SiTe2 [I-42d] by PBE0@PBE -> computed VBM–CBM gap 2.02 eV
SnSiO4 [Cmmm], (010) slab, 6.4 Å film by DFT (PBEsol) -> computed VBM–CBM gap 1.64 eV
SnPt2S3Se3 [Cm], two-dimensional crystal, 1 layer by HSE06@PBE -> computed VBM–CBM gap 1.72 eV
Nb2GeSe [Imm2] by WC -> computed VBM–CBM gap 0.00 eV
WMoTe4 [Pmmn], two-dimensional crystal, 4 layers by HSE06@PBE -> computed VBM–CBM gap 1.26 eV
GaAl4P3Sb2 [R3m] by DFT (PBE) -> computed VBM–CBM gap 0.00 eV
2H-AuAlO2 [P63/mmc], (10-10) slab, 5.1 Å film by DFT (PBE) -> computed VBM–CBM gap 0.34 eV
GaBAl6N8 [Cm] by r2SCAN meta-GGA -> computed VBM–CBM gap 4.29 eV
CdMgCl4 [C2/m], two-dimensional crystal, 5 layers by DFT-LDA -> computed VBM–CBM gap 3.67 eV
Ga2S3 [R-3c], (11-20) slab, 12.4 Å film by HSE06@PBE -> computed VBM–CBM gap 2.11 eV; vs observed: bulk Ga2S3 (Cc): band gap = 3.2 eV
fcc In by AM05 -> computed VBM–CBM gap 0.00 eV; vs observed: In (I4/mmm): band gap = 0 eV (a metal, no gap)
SnSSe [I41md], (110) slab, 7.9 Å film by HSE06 hybrid DFT -> computed VBM–CBM gap 1.52 eV; vs observed: SnSSe (alloy, P-3m1): band gap = 1.59 eV (nanostructure, diffuse reflectance)
SnGeSe2 [P21/m], two-dimensional crystal, 2 layers by DFT (PBEsol) -> computed VBM–CBM gap 0.61 eV
InF3 [R-3c] by HSE06@PBE -> computed VBM–CBM gap 6.29 eV; vs observed: band gap = 8.2 eV
LiAlS2 [P3m1], (11-20) slab, 5.6 Å film by DFT (PBE) -> computed VBM–CBM gap 2.87 eV
Cd5Se4Te [I-4m2], (100) slab, 4.5 Å film by DFT (PBE) -> computed VBM–CBM gap 1.64 eV; vs observed: CdSe0.8Te0.2 (alloy, P63mc): band gap = 1.56 eV (film, optical absorption)
TaNb3S8 [Cmmm] by WC -> computed VBM–CBM gap 0.00 eV
KCaCO3F [P-6m2], (11-20) slab, 5.2 Å film by DFT (PBE) -> computed VBM–CBM gap 3.86 eV
CdMgS2 [P3m1], (11-20) slab, 8.2 Å film by HSE06@PBE -> computed VBM–CBM gap 3.50 eV
WMoS4 [Pmmn] by PBE+D3(BJ) -> computed VBM–CBM gap 0.78 eV; vs observed: WMoS4 (alloy, P63/mmc): band gap = 1.4 eV (photoluminescence at ambient conditions)
scheelite-type HfSiO4, (001) slab, 10.5 Å film by HSE06@PBE -> computed VBM–CBM gap 6.55 eV; vs observed: bulk HfSiO4 (amorphous): band gap = 6.0 eV
MgGeO3 [R32] by GW (G0W0 from PBE) -> computed VBM–CBM gap 4.84 eV; vs observed: MgGeO3 (Pbca): optical gap = 5.68 eV (polycrystal, 295 K, diffuse reflectance)
LaIrSi3 [I4mm], (100) slab, 8.5 Å film by r2SCAN meta-GGA -> computed VBM–CBM gap 0.00 eV; vs observed: bulk LaIrSi3 (I4mm): band gap = 0 eV (a metal, no gap)
GeSiO4 [I41md], (110) slab, 8.6 Å film by HSE06@PBE -> computed VBM–CBM gap 4.79 eV